First-principles data

Q: What does r2SCAN give for Ga5AlPAs5 [P3m1] (remark: without LO-TO splitting)?
A: The highest Γ-point phonon frequency is 382 cm^-1.

Task: estimate the r2SCAN result for Ca4S3Se [P4/mmm, No. 123] (at 0.5 GPa) (remark: without LO-TO splitting).
Answer: highest Γ-point phonon frequency 288 cm^-1

Task: estimate the HSE06 result for rock-salt MgSe (remark: without LO-TO splitting).
Answer: highest Γ-point phonon frequency 183 cm^-1

Q: What does MACE-MPA-0 (machine-learned potential) give for TiVGe [I4/mmm] (+1% uniaxial strain along [100]) (remark: without LO-TO splitting)?
A: The highest Γ-point phonon frequency is 272 cm^-1.

Task: estimate the SevenNet-0 (machine-learned potential) result for yttrium gallium nitride (Y4GaN5) [Immm, No. 71] (remark: without LO-TO splitting).
Answer: highest Γ-point phonon frequency 548 cm^-1

Task: estimate the r2SCAN+rVV10 result for Sn3CdO4 [Amm2] (remark: without LO-TO splitting).
Answer: highest Γ-point phonon frequency 537 cm^-1

Q: What does r2SCAN give for Co4P4S3Se [R3, No. 146] (+1.2% biaxial strain in the (10-10) plane) (remark: without LO-TO splitting)?
A: The highest Γ-point phonon frequency is 468 cm^-1.

Task: estimate the PET-OMat-S (machine-learned potential) result for HgMn3Se3Te [P3m1, No. 156] (remark: not the ground state; without LO-TO splitting).
Answer: highest Γ-point phonon frequency 203 cm^-1

Q: What does r2SCAN give for zinc-blende AlAs [F-43m, No. 216] (-1.5% uniaxial strain along [110]) (remark: without LO-TO splitting)?
A: The highest Γ-point phonon frequency is 362 cm^-1.
Measurements on unstrained AlAs (zinc blende, F-43m) find a highest zone-centre phonon of 363 cm⁻¹ (Raman).

Q: What does r2SCAN give for tetragonal BaO2 [I4/mmm] (remark: without LO-TO splitting)?
A: The highest Γ-point phonon frequency is 911 cm^-1.
As measured, it has a highest zone-centre phonon of 843 cm⁻¹ (powder, Raman).

Q: What does PBEsol give for indium gallium antimonide (In3GaSb4) [R-3m, No. 166] (remark: without LO-TO splitting)?
A: The highest Γ-point phonon frequency is 119 cm^-1.

Task: estimate the PBEsol result for Zn3PdAg intermetallic [C2/c, No. 15] (remark: without LO-TO splitting).
Answer: highest Γ-point phonon frequency 213 cm^-1

Task: estimate the PBEsol result for Sc2ZrAg3 intermetallic [P4/mmm, No. 123] (remark: without LO-TO splitting).
Answer: highest Γ-point phonon frequency 203 cm^-1

Q: What does r2SCAN give for GeMgP2 [I-42d, No. 122] (at 1.5 GPa) (remark: without LO-TO splitting)?
A: The highest Γ-point phonon frequency is 400 cm^-1.

Q: What does EAM (force field) give for θ-Al2Cu (remark: without LO-TO splitting)?
A: The highest Γ-point phonon frequency is 302 cm^-1.

Task: estimate the HISS result for NbPt2 [Immm] (+4.5% shear strain between [100] and [001]) (remark: without LO-TO splitting).
Answer: highest Γ-point phonon frequency 208 cm^-1

Task: estimate the PET-MAD-S 1.6 (machine-learned potential) result for Ra2YMoO6 [Fm-3m] (+1.5% biaxial strain in the (001) plane) (remark: without LO-TO splitting).
Answer: highest Γ-point phonon frequency 651 cm^-1

Task: estimate the MACE-MPA-0 (machine-learned potential) result for manganese gallium germanide (MnGaGe) [P4/nmm, No. 129] (remark: without LO-TO splitting).
Answer: highest Γ-point phonon frequency 212 cm^-1

Q: What does PBEsol give for GeK4Sb4Si [I222, No. 23] (remark: without LO-TO splitting)?
A: The highest Γ-point phonon frequency is 331 cm^-1.

Q: What does PBEsol give for MoAu3 intermetallic [Pmmn, No. 59] (remark: without LO-TO splitting)?
A: The highest Γ-point phonon frequency is 185 cm^-1.

Q: What does r2SCAN give for normal spinel Al2MgO4 (-1% biaxial strain in the (110) plane) (remark: without LO-TO splitting)?
A: The highest Γ-point phonon frequency is 788 cm^-1.
Measurements on unstrained Al2MgO4 (cubic spinel, Fd-3m) find a highest zone-centre phonon of 768 cm⁻¹ (single crystal, confocal Raman).

Task: estimate the SevenNet-0 (machine-learned potential) result for Mn5S4Se [Cm, No. 8] (remark: not the ground state; without LO-TO splitting).
Answer: highest Γ-point phonon frequency 282 cm^-1

Q: What does HSE06+D3 give for titanium bromide (TiBr2) [R3m, No. 160] (remark: without LO-TO splitting)?
A: The highest Γ-point phonon frequency is 340 cm^-1.

Q: What does PET-OMat-S (machine-learned potential) give for titanium vanadium carbide (Ti2V2C3) [I4/mmm, No. 139] (remark: without LO-TO splitting)?
A: The highest Γ-point phonon frequency is 705 cm^-1.

Q: What does HSE06 give for Pb5Se4Te [R-3m] (+2% biaxial strain in the (0001) plane, other dimensions held) (remark: without LO-TO splitting)?
A: The highest Γ-point phonon frequency is 140 cm^-1.

Q: What does PET-MAD-S 1.6+D3(BJ) (machine-learned potential) give for CaFH2Rb [P4/mmm, No. 123] (remark: without LO-TO splitting)?
A: The highest Γ-point phonon frequency is 1201 cm^-1.

Q: What does PBEsol give for La6Cu3Ni [Amm2] (+1% uniaxial strain along [010]) (remark: without LO-TO splitting)?
A: The highest Γ-point phonon frequency is 128 cm^-1.

Task: estimate the PBEsol result for AsGa5P4 [R3m, No. 160] (on the lattice of Ga5P4Sb) (remark: without LO-TO splitting).
Answer: highest Γ-point phonon frequency 358 cm^-1

Task: estimate the PBEsol result for BrClCs2I2Mg [Immm, No. 71] (remark: without LO-TO splitting).
Answer: highest Γ-point phonon frequency 210 cm^-1

Task: estimate the LDA result for Na2AgAuSe2 [P-6m2] (remark: without LO-TO splitting).
Answer: highest Γ-point phonon frequency 200 cm^-1

Task: estimate the HSE06 result for CMo2 [P-3m1, No. 164] (-0.75% biaxial strain in the (10-10) plane) (remark: without LO-TO splitting).
Answer: highest Γ-point phonon frequency 645 cm^-1

Q: What does SevenNet-0 (machine-learned potential) give for ScInC [R-3m] (remark: doubtful: it relaxed to a cell whose proportions differ from the given one's by over 8%; without LO-TO splitting)?
A: The highest Γ-point phonon frequency is 508 cm^-1.